Within r2SCAN, a (001)-oriented surface of ZrAsP (space group No. 51) is found to have a surface energy of 0.7 J/m2.
Experiment gives AgTlS (Pnma) a formation enthalpy of -72.91 kJ/mol (298 K, EMF). Within r2SCAN, AgTlS (space group No. 62) is found to have a formation energy of -0.3 eV/atom.
Within r2SCAN, NiZr3 (space group No. 63) is found to have a theoretical band gap of 0.0 eV.
Within r2SCAN, a (103)-oriented surface of PtIrNi2 (space group No. 123) is found to have a surface energy of 2.2 J/m2.
Within r2SCAN, YSbSi2As8Te6 (space group No. 143) is found to have an electronic permittivity by r2SCAN of 9.85.
Within r2SCAN+rVV10, In4S3Cl3 (space group P-31m) is found to have a magnetic moment of 0.0 μB/atom.
Mg2CaTe3 (space group No. 194) was studied in r2SCAN, where its theoretical least direct gap equals 2.66 eV.
Sr2Si5N8 (space group Cc) was studied in r2SCAN+rVV10, where its formation energy equals -1.4 eV/atom.